First-principles data

Compound & Space group & System & experimental value & Functional & Volume per atom [Å3/atom] \\
\hline
Ga$_{2}$AlP$_{3}$ & #9 & - & - & PET-OMat-S+D3(BJ) (machine-learned potential) & 20.2 \\
cobalt monoboride (CoB) & #62 & - & volume = 7.86 Å³/atom (diffraction) & r²SCAN & 7.6 \\
Ru$_{5}$Cu$_{2}$Al$_{7}$ & #123 & +0.8% biaxial strain in the (001) plane & - & GGA-PBEsol & 13.2 \\
sodium aurate (NaAuO$_{2}$) & #12 & - & - & GGA-PBE & 14.2 \\
molybdenum diboride (MoB$_{2}$) & #194 & - & MoB2 (P6/mmm): volume = 8.27 Å³/atom (diffraction) & PET-MAD-S 1.6 (machine-learned potential) & 9.1 \\
B11 TiAg & - & +1.5% biaxial strain in the (001) plane & unstrained TiAg (P4/mmm): volume = 17.17 Å³/atom (diffraction) & EAM (force field) & 17.8 \\
HfTi$_{2}$VO$_{8}$ & #115 & +1.2% biaxial strain in the (001) plane & - & PET-OMat-S (machine-learned potential) & 12.4 \\
InGaPAs & #160 & +0.75% biaxial strain in the (0001) plane & - & PET-MAD-S 1.6 (machine-learned potential) & 24.5 \\
TiFeH$_{2}$ & #65 & - & TiFeH2 (P2/m): volume = 7.78 Å³/atom (diffraction) & CHGNet 0.3.0 (machine-learned potential) & 7.4 \\
rock-salt CaO & Fm-3m & - & volume = 13.91 Å³/atom (diffraction) & rigid-ion Morse (force field) & 13.6 \\
CsRbTeI$_{6}$ & #216 & - & - & GGA-PBEsol & 43.0 \\
Sr3ZrHf2O9 & P4/mmm & -1.5% biaxial strain in the (110) plane & - & MACE-MPA-0 (machine-learned potential) & 14.1 \\
Li$_{5}$HfP$_{3}$ & #15 & -1.6% biaxial strain in the (001) plane & - & GGA-PBE & 17.4 \\
ZrCoBi & #216 & - & - & PET-OMat-S (machine-learned potential) & 20.1 \\
SnGe$_{3}$S$_{4}$ & #8 & - & - & GGA-PBEsol & 20.3 \\
Mg$_{2}$Pt$_{3}$O$_{8}$ & #186 & - & - & PET-OMAD-S (machine-learned potential) & 11.3 \\
YNb & #221 & - & - & GGA-PBE & 23.5 \\
LaFe$_{2}$BSi & #63 & - & - & GGA-PBE & 15.0 \\
TaNb$_{2}$P$_{3}$ & #8 & - & - & GGA-PBEsol & 15.5 \\
NbNiSi & #216 & -1.5% biaxial strain in the (111) plane & - & SevenNet-0 (machine-learned potential) & 15.0 \\
TaNb$_{3}$Bi$_{4}$ & #25 & - & - & PBE+rVV10L & 23.1 \\
Mn3ZnN & Pm-3m & -1% biaxial strain in the (001) plane & unstrained Mn3ZnN (Pm-3m): volume = 11.88 Å³/atom (diffraction) & GGA-PBEsol & 10.2 \\
Li$_{4}$SrSe$_{2}$I$_{2}$ & #123 & -2% uniaxial strain along [110] & - & RPBE & 30.4 \\
BaIn$_{2}$P$_{2}$ & #194 & - & BaIn2P2 (P21/m): volume = 26.92 Å³/atom (90 K, diffraction) & PET-MAD-S 1.6 (machine-learned potential) & 28.1 \\